DFT results

compound	symmetry	system	method	remark	calculated band gap [eV]	measured
monoclinic B2N7Sc4Y	Cm	-	DFT (PBE)	-	0.8	-
trigonal ordered Ga0.5Al0.5N	P3m1	P3m1 chemical order, 17% hetero-pairs	DFT (PBE)	-	2.5	-
monoclinic ordered Hf0.5Zr0.5O2	Pc	-	DFT (PBEsol)	-	3.9	-
tetragonal FeIrReTi	P4mm	-	DFT (LDA)	-	0.0	-
monoclinic HfNbO8V2	P2/m	-	SCAN	-	0.0	-
monoclinic ordered Sn0.4Si0.6	C2/m	+3.6% shear deformation between [001] and [010]	HSE06@PBE	-	0.6	-
orthorhombic ordered Mg0.25Cd0.5Hg0.25Se	Pmm2	+1.5% strain applied along the [010] axis	GLLB-SC	-	1.3	-
GaNV2 MAX phase	-	-1% strain applied along the [0001] axis	r²SCAN+rVV10	-	0.0	-
orthorhombic ordered W0.75Mo0.25SSe	Pmm2	under an applied pressure of 0.5 GPa	GFN1-xTB (tight binding)	doubtful: it relaxed to a cell whose proportions differ from the given one's by over 8%	0.9	-
triclinic ordered Mg0.25Cd0.25Zn0.5O	P1	P1 chemical order, 73% hetero-pairs	HSE06@PBE	-	2.5	-
monoclinic KLaO6TiZr	P2/m	under an applied pressure of 3 GPa	DFT (PBE)	-	2.2	-
gamma-Si3N4	Fd-3m	at 6 GPa	HSE06@PBE	-	4.8	Si3N4 (Fd-3m) at ambient pressure: band gap 4.85 eV (powder, soft X-ray emission and absorption)
monoclinic Ni2PdPtSi4	Pm	+4.5% strain along [010], no Poisson relaxation	LDA+SOC	-	0.0	-
monoclinic BiSe2	C2/m	lattice fixed to that of BiS2	PBE+D3(BJ)	-	0.2	-
I4PbSn	-	isolated sheet	HSE06@PBE	-	2.8	-
orthorhombic CaCo2O5Sr	Pmmm	-	DFT (PBE)	-	0.0	-